Simulation summary

formula, symmetry, case, expt., theory, remark, V/N [Å^3/atom]
MoAl, Cmcm, -, -, r2SCAN, -, 15.1
HfZrIn, P63/mmc, -, -, PBEsol, -, 21.3
Pd2AuZn3, "P4/mmm, No. 123", +0.5% biaxial strain parallel to (001), -, vdW-DF3-opt1, -, 14.4
PdPt2Bi2, "R-3m, No. 166", +2% biaxial strain parallel to (0001), -, r2SCAN, -, 21.7
K4CdBi2, R-3m, -, -, PBEsol, -, 45.7
Ra2AsPH2, Pm, -, -, r2SCAN, -, 28.0
HfSn3SSe7, P3m1, +1.2% biaxial strain in the (0001) plane, -, HSE06+D3(BJ), -, 24.4
LaMnBiO6, "P312, No. 149", -, -, PBEsol, not the ground state, 13.7
YZr2Pt2Rh, "I4mm, No. 107", -, -, HSE06, -, 19.4
K2BaCdBiSb, "I2_12_12_1, No. 24", -, -, optB88-vdW, -, 41.2
CaHfGeO5, C2/c, +3% biaxial strain in the (001) plane, -, PBEsol, -, 13.7
Mg2STe, "P3m1, No. 156", -, -, AM05, -, 28.4
WMo2, "P-1, No. 2", +1.5% biaxial strain parallel to (010), -, PBEsol, -, 15.7
SrCaAl, P4/nmm, -, -, r2SCAN, -, 36.0
SnSi3, "R-3m, No. 166", +1.5% biaxial strain parallel to (0001), -, CHGNet 0.3.0 (machine-learned potential), -, 24.2
ZrRuAg2, "P4/mmm, No. 123", -, -, r2SCAN+SOC, -, 16.9
Cs2AuH5, I4mm, -, -, PET-OMat-S (machine-learned potential), -, 23.9
3R-copper indium oxide, -, -, volume 13.60 Å³/atom (diffraction), SevenNet-0 (machine-learned potential), -, 14.2
TiNb2Si2C5, "P3m1, No. 156", -, -, r2SCAN+SOC, -, 12.4
Fe2Ni, "Fd-3m, No. 227", -, -, r2SCAN, doubtful, 12.0
NbPtSi, "P6_3mc, No. 186", -, NbPtSi (Pnma): volume 15.00 Å³/atom (diffraction), r2SCAN+rVV10, -, 15.4
Mn2Co3Al, Cmmm, +0.75% biaxial strain in the (100) plane, -, r2SCAN+rVV10, -, 11.4
NaZr2AsTe2, "R-3m, No. 166", -, -, HSE06, -, 25.0
zinc-blende CdS, F-43m, +0.8% uniaxial strain along [111], unstrained CdS (F-43m): volume 24.81 Å³/atom (diffraction), PBEsol, -, 24.8